Within LDA, cubic perovskite potassium zinc trifluoride is found to have an isotropic modulus of rigidity of 41.0 GPa, an isotropic modulus of elasticity E of 108 GPa, a Poisson's ratio of a randomly oriented polycrystal of 0.313, a c11 of 164 GPa, a c12 of 61.5 GPa and a c13 of 61.5 GPa. Experimentally, it has a shear modulus of 39.2 GPa (perovskite, 295 K, Hill average of measured single-crystal constants, ultrasonic pulse), a Poisson's ratio of 0.289 (cubic perovskite, 295 K, Hill average of measured single-crystal elastic constants, ultrasonic pulse), a C11 of 134.5 GPa and a C12 of 52.7 GPa. body-centered cubic elemental potassium was studied in BEEF-vdW, where its c33 equals 4.2 GPa, its c44 equals 2.6 GPa and its c66 equals 2.6 GPa. As measured, it has a C44 of 1.88 GPa (cubic, single crystal, 295 K). Tl₄Ta₂S₁₁ (P1̄, triclinic) was studied in HSE06+D3, where its cell volume per atom equals 24.5 Å^3/atom. In the lab, it shows a volume of 25.74 Å³/atom (diffraction). Within rev-vdW-DF2, monoclinic gallium monotelluride (C2/m, monoclinic) (remark: without LO-TO splitting) is found to have a maximum zone-center phonon frequency (no LO-TO splitting) of 269 1/cm. Measurements on GaTe (C2/m) find a highest zone-centre phonon of 283.8 cm⁻¹ (monoclinic, angle-resolved polarized Raman). Within r²SCANh, B19 TiPd (remark: in its own antiferromagnetic order) is found to have a net spin moment of 0.00 μ_B/atom. Within vdW-DF-cx, hexagonal cadmium(II) selenide is found to have a c33 of 79.2 GPa, a c44 of 11.3 GPa and a c66 of 12.3 GPa. Measurements on CdSe (P63mc) find a C33 of 84.51 GPa (single crystal, 300 K), a C44 of 13.2 GPa (at room temperature, on a single crystal) and a C66 of 14.45 GPa (single crystal, 298 K). Within r²SCAN, TaPt₃ (P2₁/m, monoclinic) is found to have a heat of formation of -0.77 eV per atom. SeO₂ (selenious anhydride) (P4₂/mbc, tetragonal) was studied in optB88-vdW, where its a equals 8.345 angstrom and its lattice parameter c equals 5.150 angstrom. When SeO2 (P42/mbc) is measured, a = 8.353, c = 5.051 Å (tetragonal).